DFT results

* In3AlO6 (space group R3): LDA formation energy -2.2 eV/atom
* Ni₂AsSb (space group Cm): PET-OMat-S (machine-learned potential) (remark: without LO-TO splitting) highest zone-center phonon 265 cm-1
* BiSb₃Se₆ (space group R3m), [11̄00]–[0001] shear strain: +2.25%: PBE+D3(BJ) energy relative to the unstrained cell 1.350 meV/atom, shear stress 0.733 GPa
* MoW₃S₄Se₄ (space group P3m1), +2.4% uniaxial strain parallel to [11̄00]: HSE06@PBE theoretical band gap 1.1 eV
* SnSi₃O₈ (space group P3m1): PBEsol electron effective mass 0.77 m_e
* anatase-type SnO₂: PBEsol volume 14 Å³/atom [experiment: SnO2 (P42/mnm): volume = 11.92 Å³/atom (diffraction)]
* HfSSe (space group P3m1), -1.5% uniaxial strain parallel to [11̄00]: rev-vdW-DF2 (remark: without LO-TO splitting) highest zone-center phonon 305 cm-1
* Sn₂SrCaO₆ (space group Amm2): PBE (remark: doubtful: it includes the strain energy of another functional's geometry) formation energy -2.0 eV/atom
* Al₄AsSb₃ (space group Cm), under biaxial strain of +0.75% in the (010) plane: PBE hole mass (harmonic mean over directions) 0.167 m_e, energy relative to the unstrained cell 1.145 meV/atom, mean in-plane stress, positive in tension 0.838 GPa
* Si₆GeC₅ (space group P31m), -3% uniaxial strain parallel to [112̄0]: PET-MAD-S 1.6+D3(BJ) (machine-learned potential) volume 11 Å³/atom
* Zn₂SrSb₂ (space group P3̄m1): PBEsol (remark: doubtful) density of states within about 0.2 eV of the Fermi level 0.030 states/eV per atom
* 6H-ZnS (space group P6₃mc), P63mc starting geometry (form 2): PBEsol (remark: doubtful: it includes the strain energy of another functional's geometry) formation energy -0.8 eV/atom [experiment: ZnS (phase not stated): formation enthalpy = -205.6 kJ/mol, or -1.065 eV/atom (298 K)]
* Zr₃SrBa₂O₉ (space group Cmmm): PBE formation energy -3.3 eV/atom
* Cd₂SeTe (space group P4̄m2): MACE-MPA-0+D3(BJ) (machine-learned potential) volume 32 Å³/atom
* GaSe, sheet, in-plane εxx = εyy = +1.2%: PBE (remark: without LO-TO splitting) highest zone-center phonon 295 cm-1
* W₄Se₇Te (space group Cm), +1.6% uniaxial strain parallel to [010]: HSE06@PBE theoretical band gap 1.2 eV
* NiPtMnFe₃ (space group P3m1): PBE magnetic moment 1.7 μB/atom
* InTeI (space group P2₁/c): PBE+D3(BJ) volume 35 Å³/atom [experiment: volume = 38.96 Å³/atom (diffraction)]
* Ti₃Ta₂Si (space group P6₃/mmc), with the lattice vectors of Ta₂V₃Si: LDA density of states within about 0.4 eV of the Fermi level 1.084 states/eV per atom
* NaTl (space group I41/amd): PBE density of states within about 0.4 eV of the Fermi level 0.389 states/eV per atom
* cubic BaF2 (space group Fm-3m): PBE lowest optical phonon at the zone centre (negative if imaginary) 170.1 cm⁻¹, mean electronic relative permittivity 2.317 [experiment: electronic permittivity = 2.16]
* CrTi₂N₃ (space group Immm), under biaxial strain of +1.6% in the (001) plane: SevenNet-0 (machine-learned potential) energy relative to the unstrained cell 5.067 meV/atom, mean in-plane stress, positive in tension 5.560 GPa
* L10 CuNi (space group P4/mmm), under biaxial strain of +4.5% in the (100) plane: PBE mean Fermi velocity 2.651 10⁵ m/s, energy relative to the unstrained cell 37.47 meV/atom
* ZrHfO₄ (space group P2₁), under biaxial strain of -1.6% in the (100) plane: PET-OMAD-S (machine-learned potential) volume 11 Å³/atom